Simulation summary

HfPtS2Se2 in P-3m1 was studied in rVV10, where its ΔH<sub>f</sub> equals -1.01 eV per atom.

rhombohedral CaAg<sub>4</sub>Sb<sub>2</sub> in R-3m was studied in MACE-MPA-0 (machine-learned potential) (remark: without LO-TO splitting), where its highest phonon wavenumber at q = 0 (without LO–TO splitting) equals 144 cm^-1.

orthorhombic Li<sub>4</sub>CuAsBrCl in Imm2 was studied in PET-OMat-S (machine-learned potential), where its average volume per atom equals 22.5 Å^3/atom.

tetragonal BaSrNi<sub>2</sub>Si<sub>2</sub> in P4mm was studied in MACE-MPA-0 (machine-learned potential), where its average volume per atom equals 25.1 Å^3/atom.

Within PET-MAD-S 1.6 (machine-learned potential), tetragonal RbCl<sub>2</sub>F in P4/mmm (uniaxial strain ∥ [100]: +1%, transverse dimensions constant) is found to have a wavenumber of the lowest-lying optical phonon at the Brillouin zone centre (negative if imaginary) of 65.05 cm^-1.

Within PET-OMat-S (machine-learned potential), tetragonal Sr<sub>4</sub>SnTe<sub>5</sub> in I4/mmm is found to have an average volume per atom of 37.1 Å^3/atom.

Within r²SCAN, tetragonal LaVO4 in I41/amd is found to have a wavenumber of the lowest-lying optical phonon at the Brillouin zone centre (negative if imaginary) of 84.03 cm^-1, a directionally averaged lattice thermal conductivity κ<sub>L</sub> at room temperature of 8.113 W/mK, an in-plane (⊥ c) lattice thermal conductivity at room temperature of 7.196 W/mK, a c-axis component of the lattice thermal conductivity tensor at room temperature of 9.947 W/mK and a mean phonon thermal conductivity κ<sub>ph</sub> at room temperature, excluding phonon-isotope scattering of 8.120 W/mK.

trigonal B<sub>3</sub>GaSb<sub>4</sub> in P3m1 was studied in PBEsol, where its ΔH<sub>f</sub> equals 0.37 eV per atom.

tetragonal Li<sub>4</sub>IClBr<sub>2</sub> in I-4 was studied in PBEsol, where its direction-averaged optical dielectric constant equals 2.929, its directionally averaged long-wavelength refractive index equals 1.712 and its refractive index difference n<sub>e</sub> − n<sub>o</sub> equals 0.000.

Within HSE06, tetragonal LaMnSi in P4/nmm (using the LaMnGe cell parameters) is found to have a theoretical energy band gap of 0.00 eV.

orthorhombic Ta<sub>5</sub>Mo in Cmmm was studied in r²SCAN (remark: without LO-TO splitting), where its highest phonon wavenumber at q = 0 (without LO–TO splitting) equals 203 cm^-1.

Within r²SCAN, Pb2O3 in P21/c (+3% uniaxial strain along [100]) is found to have an average volume per atom of 15.9 Å^3/atom. Experiment gives unstrained Pb2O3 (P21/c) a volume of 15.28 Å³/atom (diffraction).

CuZnHgBS4 in I-4 was studied in r²SCAN (remark: doubtful: the cell and its end members may not have kept one structure), where its enthalpy of mixing ΔH<sub>mix</sub> from the I-4 end members CuHg<sub>2</sub>BS<sub>4</sub> and CuZn<sub>2</sub>BS<sub>4</sub> equals -11.99 meV atom⁻¹.

orthorhombic MoCoRh<sub>5</sub>Ge in Pmmm was studied in PBEsol, where its average volume per atom equals 13.3 Å^3/atom.

Within HSE06, cubic AgCuSb in F-43m is found to have a bulk modulus B of 80 GPa.

Within optB88-vdW, orthorhombic NbMo<sub>2</sub> in Cmcm (remark: doubtful: it includes the strain energy of another functional's geometry) is found to have a ΔH<sub>f</sub> of -0.10 eV per atom.

rhombohedral Ba<sub>2</sub>SrMn<sub>2</sub>O<sub>8</sub> in R-3m (+1.5% equibiaxial strain in (0001)) was studied in optB88-vdW+U, where its net magnetic moment μ equals 0.31 μB/atom.

tetragonal BaAu<sub>2</sub>Sn<sub>2</sub> in I4/mmm ([110]–[001] shear strain: +4.5%) was studied in MS-PBEl, where its electronic density of states near the Fermi level (within about 0.2 eV) equals 0.449 states/eV per atom, its E<sub>strain</sub> equals 5.238 meV atom⁻¹ and its τ equals 1.426 GPa.

monoclinic Cs<sub>2</sub>ScAlTe<sub>4</sub> in C2 was studied in PET-OMAD-S (machine-learned potential), where its average volume per atom equals 41.1 Å^3/atom.

monoclinic BaTa<sub>2</sub>O<sub>6</sub> in C2/m was studied in PBEsol, where its direction-averaged hole mass m<sub>h</sub> (harmonic mean) equals 1.256 m0, its G<sub>VRH</sub> equals 44.34 GPa, its polycrystalline Young's modulus (Hill) equals 114.8 GPa, its Hill-averaged Poisson ratio equals 0.294, its longitudinal wave velocity of the polycrystalline aggregate equals 4.631 km s⁻¹ and its transverse elastic wave velocity in the polycrystal equals 2.502 km s⁻¹.

tetragonal SrAgIn<sub>2</sub>Sn in I4mm was studied in r²SCAN, where its electronic density of states near the Fermi level (within about 0.2 eV) equals 0.209 states/eV per atom, its Drude plasma energy ħω_p averaged over directions equals 4.076 eV, its unscreened plasma energy in the basal plane equals 4.776 eV, its free-carrier plasma energy in the c direction equals 2.056 eV, its direction-averaged resistivity scaling figure of merit (ρ<sub>0λ</sub>) equals 29.23 10⁻¹⁶ Ω m² and its in-plane ρλ product equals 21.56 10⁻¹⁶ Ω m².

Within rVV10, monoclinic PdAlF<sub>6</sub> in C2/m is found to have an electronic density of states near the Fermi level (within about 0.2 eV) of 0.700 states/eV per atom, a G<sub>VRH</sub> of 26.46 GPa, a polycrystalline Young's modulus (Hill) of 67.30 GPa and a Hill-averaged Poisson ratio of 0.272.

Within r2SCAN+D3(BJ), tetragonal LaBiO<sub>2</sub>I<sub>2</sub> in P4mm is found to have a direction-averaged hole mass m<sub>h</sub> (harmonic mean) of 0.723 m0.

Within PBEsol, monoclinic RhCu<sub>2</sub>Al<sub>2</sub> in Cm is found to have an average volume per atom of 12.9 Å^3/atom.